Calculations on Ni with DFT-r2SCAN yield a density of states within about 0.2 eV of the Fermi level of 1.321 states/eV per atom, a mean Fermi velocity of 3.338 10⁵ m/s, a spin polarisation near the Fermi level of -77.88 %, a largest spin moment on one atom of 0.736 μB, a Drude plasma energy (mean over directions) of 7.577 eV and a resistivity times mean free path, ρλ (mean over directions) of 4.565 10⁻¹⁶ Ω m². Experimentally, it has an ordered moment of 0.6 μB (for Ni, reduced to saturation at 0 K) and a plasma energy of 4.88 eV (Drude fit by eye to infrared optical constants). Experimentally, Ni (Fm-3m) has a product of resistivity and mean free path of 18.3 10⁻¹⁶ Ω m² (film, 295 K, by Fuchs' model, Fuchs-Sondheimer fit of resistivity against thickness). With EAM (force field), we obtain for TiNiAl2 (Fm-3m) a volume of 15.8 Å³/atom. Calculations on TeSe3 (P4/mmm) with r²SCAN+D3(BJ) (remark: doubtful) yield a density of states within about 0.2 eV of the Fermi level of 0.491 states/eV per atom. Calculations on AlNbN2 (R-3m) with MACE-MPA-0 (machine-learned potential) yield a volume of 9.7 Å³/atom. With DFT-PBEsol, we obtain for ZnHgCdS3 (P3m1) a bulk modulus of 65 GPa. Calculations on Zn3Mg2O5 (Imm2) ((001) biaxial strain, ε∥ = -2.25%, ε⊥ = 0) with DFT-PBEsol yield a calculated band gap of 1.61 eV. When Zn0.6Mg0.4O (alloy, wurtzite, P63mc) is measured, the optical gap is 4.35 eV (film, 298 K, approximate, excitonic absorption edge, barrier layers, optical transmittance). Calculations on enargite-type Cu3PSe4 ((100) in-plane biaxial strain of +0.5%) with PET-OMAD-S (machine-learned potential) yield a volume of 20.0 Å³/atom. Experimentally, unstrained Cu3PSe4 (Pmn21) has a volume of 20.39 Å³/atom (diffraction). With DFT-PBEsol, we obtain for RuZrSi4 (Amm2) a formation energy of -0.51 eV/atom. Calculations on Al3InNAs3 (Cm) with GFN1-xTB (tight binding) yield a volume of 19.5 Å³/atom. Calculations on Al2PtCo (P4/mmm) (using the CoNiAl2 cell parameters) with DFT-PBE yield a mean distance to the nearest neighbour of 2.455 Å and a mean distance from the Pt site to its 8 nearest neighbours of 2.567 Å. With PET-OMat-S (machine-learned potential), we obtain for Au2InSb (P4/mmm) (remark: doubtful: it relaxed to a cell whose proportions differ from the given one's by over 8%) a bulk modulus of 70 GPa. Calculations on Y (Im-3m) (pressurized to 6 GPa) with PET-MAD-S 1.6 (machine-learned potential) yield a volume of 29.0 Å³/atom. As measured, Y (P63/mmc) at ambient pressure has a volume of 33.79 Å³/atom (diffraction). Calculations on GaAlAsSb (P3m1) with DFT-r2SCAN yield a lowest optical phonon at the zone centre (negative if imaginary) of 58.29 cm⁻¹. Calculations on MgSiO3 (C2/m) (ε_[010] = +0.75%, uniaxial) with DFT-PBE yield a lattice constant a of 12.77 Å, a lattice constant b of 2.941 Å, a lattice constant c of 5.633 Å, a density of 3.202 g/cm³, a mean distance to the nearest neighbour of 1.713 Å and a shortest distance from O to its first shell of neighbours of 1.604 Å. In the lab, unstrained MgSiO3 (enstatite, Pbca) shows a density of 3.19 g/cm³. Calculations on InGa2B3N6 (P3m1) with DFT (LDA) yield a hole mass (harmonic mean over directions) of 1.012 m_e. With DFT-PBE, we obtain for GaN (P63/mmc) a density of 6.974 g/cm³, a mean distance to the nearest neighbour of 2.153 Å, a lattice constant a of 3.005 Å, a lattice constant c of 5.097 Å and a shortest distance from Ga to another atom of 2.153 Å. In the lab, GaN (zincblende, wurtzite) shows a density of 6.1 g/cm³ (300 K).